{"formula": "Fe1 Ru1 Ti2", "sg": "P4/mmm, no. 123", "xc": "PBEsol", "heat of formation [eV/atom]": -0.59}
{"formula": "Mn2PtNi5", "sg": "P4/mmm", "xc": "AM05", "atomic volume [A^3/atom]": 11.4}
{"formula": "Co2 Pd1", "sg": "P-3m1, no. 164", "xc": "PBE", "frequency of the lowest Γ-point optical mode (negative values denote imaginary frequencies) [1/cm]": 91.64}
{"formula": "Cs2SBrF6", "sg": "Fm-3m", "xc": "r2SCAN", "theoretical density [g/cm³]": 3.804, "average nearest-neighbor distance ⟨d_NN⟩ [Å]": 2.219, "length of lattice vector a [Å]": 9.505, "average of the 6 shortest interatomic distances from the S site [Å]": 1.768}
{"formula": "Ge4 Pb1 Si2 Sn1", "sg": "Fmm2, no. 42", "xc": "PBEsol", "length of lattice vector a [Å]": 8.262, "lattice constant b [Å]": 8.317, "c-axis lattice parameter [Å]": 11.84, "theoretical density [g/cm³]": 5.493, "average nearest-neighbor distance ⟨d_NN⟩ [Å]": 2.503, "shortest Pb–neighbor distance in the first coordination shell [Å]": 2.632}
{"formula": "ZnSiN2", "sg": "P-6m2", "case": "at 3 GPa", "xc": "PBE+D3(BJ)", "atomic volume [A^3/atom]": 11.2}
{"formula": "Mg1 Pb3", "sg": "Pm-3m, no. 221", "xc": "MACE-MPA-0 (machine-learned potential)", "atomic volume [A^3/atom]": 29.3}
{"formula": "Pt1 S6 Ti1 Zr1", "case": "2D sheet, +0.75% biaxial strain in its plane", "xc": "PBE+SOC", "hole effective mass (harmonic mean over directions) [m₀]": 0.502}
{"formula": "nickel monoxide", "sg": "Fm-3m, no. 225", "case": "+1.2% biaxial strain in the (001) plane", "xc": "rigid-ion Morse (force field)", "remark": "not the ground state", "strain energy per atom [meV/atom]": 2.990, "mean in-plane stress σ_∥ (positive = tensile) [GPa]": 4.197}
{"formula": "ZrTa2N3", "sg": "I4/mmm", "xc": "r2SCAN+D3(BJ)+SOC", "remark": "doubtful: it includes the strain energy of another functional's geometry", "heat of formation [eV/atom]": -1.34}
{"formula": "Al1 As1 B2 Sb2", "sg": "P3m1, no. 156", "xc": "PBEsol", "heat of formation [eV/atom]": 0.17}
{"formula": "Ag4ClI3", "sg": "P3m1", "case": "-1% uniaxial strain along [11-20]", "xc": "PBE+D3(BJ)", "length of lattice vector a [Å]": 4.412, "c-axis lattice parameter [Å]": 14.01, "theoretical density [g/cm³]": 6.010, "average nearest-neighbor distance ⟨d_NN⟩ [Å]": 2.778, "shortest Cl–neighbor distance in the first coordination shell [Å]": 2.630, "longest Cl–neighbour distance in the first coordination sphere [Å]": 2.701}
{"formula": "hexagonal GST-147", "case": "-1% uniaxial strain along [0001]", "xc": "HSE06@PBE", "remark": "doubtful: the step to a band edge, which was taken from another method's bands, may not hold here", "calculated E_g (direct) [eV]": 0.229}
{"formula": "Ag2 In4 Sn1", "sg": "I4mm, no. 107", "case": "+2.4% biaxial strain in the (100) plane", "xc": "r2SCAN", "DOS within ~0.2 eV of E_F [states/eV per atom]": 0.412}
{"formula": "Fe1 Ni2 O8 P2", "sg": "P2_1/c, no. 14", "xc": "r2SCAN", "highest spin magnetic moment among all atomic sites [μB]": 3.660}
{"formula": "Al2 As1 Sb1", "sg": "P4/mmm, no. 123", "xc": "PET-OMAD-S (machine-learned potential)", "remark": "without LO-TO splitting", "highest Γ-point phonon frequency [1/cm]": 264}
{"formula": "C4 Nb1 Zr3", "sg": "R-3m, no. 166", "case": "-2% biaxial strain in the (0001) plane", "xc": "r2SCAN", "DOS within ~0.2 eV of E_F [states/eV per atom]": 0.244, "strain energy per atom [meV/atom]": 18.20, "mean in-plane stress σ_∥ (positive = tensile) [GPa]": -11.74}
{"formula": "rock-salt cesium chloride", "case": "-2% uniaxial strain along [110]", "xc": "PBEsol", "frequency of the lowest Γ-point optical mode (negative values denote imaginary frequencies) [1/cm]": 96.50, "mean clamped-ion dielectric constant": 2.514, "measured": "unstrained CsCl (Pm-3m): electronic permittivity 2.67"}
{"formula": "Ga1 In3 Sb4", "sg": "P3m1, no. 156", "case": "+4.5% biaxial strain in the (0001) plane", "xc": "PBEsol", "remark": "doubtful", "DOS within ~0.2 eV of E_F [states/eV per atom]": 0.068, "strain energy per atom [meV/atom]": 35.66}
{"formula": "Ge1 Si1", "sg": "Pmma, no. 51", "case": "-1% biaxial strain in the (010) plane", "xc": "PBEsol", "frequency of the lowest Γ-point optical mode (negative values denote imaginary frequencies) [1/cm]": 89.62}
{"formula": "scheelite SrWO4", "sg": "I41/a", "xc": "WC", "calculated E_g (direct) [eV]": 4.304}
{"formula": "N8 Nb7 Ti1", "sg": "P2/m, no. 10", "xc": "PBEsol", "DOS within ~0.4 eV of E_F [states/eV per atom]": 0.412}
{"formula": "Ir2 Pb2 Tl1", "sg": "P-3m1, no. 164", "xc": "PBEsol", "heat of formation [eV/atom]": 0.34}
{"formula": "Pb3HfTi2O9", "sg": "P4mm", "xc": "LAK", "hole effective mass (harmonic mean over directions) [m₀]": 0.542}
{"formula": "Al1 N5 Sc4", "sg": "I4/m, no. 87", "case": "-0.75% uniaxial strain along [001]", "xc": "PBEsol", "atomic volume [A^3/atom]": 10.6}
{"formula": "Ag1 Mo1", "sg": "Cmmm, no. 65", "case": "+2% biaxial strain in the (100) plane", "xc": "PBE", "frequency of the lowest Γ-point optical mode (negative values denote imaginary frequencies) [1/cm]": 62.65}
{"formula": "γ-indium sulphide", "case": "-1% biaxial strain in the (0001) plane", "xc": "PET-OMat-S+D3(BJ) (machine-learned potential)", "atomic volume [A^3/atom]": 22.0, "measured": "unstrained In2S3 (R-3c): volume 21.83 Å³/atom (diffraction)"}
{"formula": "S5 Te1 Zn6", "sg": "Cm, no. 8", "xc": "PBE", "electron band mass [m₀]": 0.15}
{"formula": "silver aluminum oxide", "sg": "Pna2_1, no. 33", "case": "-2.4% biaxial strain in the (010) plane", "xc": "HSE06@PBE", "calculated E_g (direct) [eV]": 2.678}
{"formula": "Hf1 N3 P1", "sg": "Amm2, no. 38", "xc": "AM05", "modulus of rigidity (Hill average) [GPa]": 67.69, "Hill-averaged Young's modulus [GPa]": 180.4, "VRH Poisson's ratio": 0.332, "longitudinal sound speed in the polycrystalline material [km/s]": 6.766, "transverse elastic wave velocity in the polycrystal [km/s]": 3.390}
{"formula": "ZrNb5N6", "sg": "C2/m", "xc": "PET-OMat-S (machine-learned potential)", "heat of formation [eV/atom]": -1.09}
{"formula": "Pb1 S1 Se1 Sn1", "sg": "R3m, no. 160", "case": "-2% biaxial strain in the (0001) plane", "xc": "PBEsol", "perpendicular strain ε_⊥ along the (0001) normal [%]": 2.210}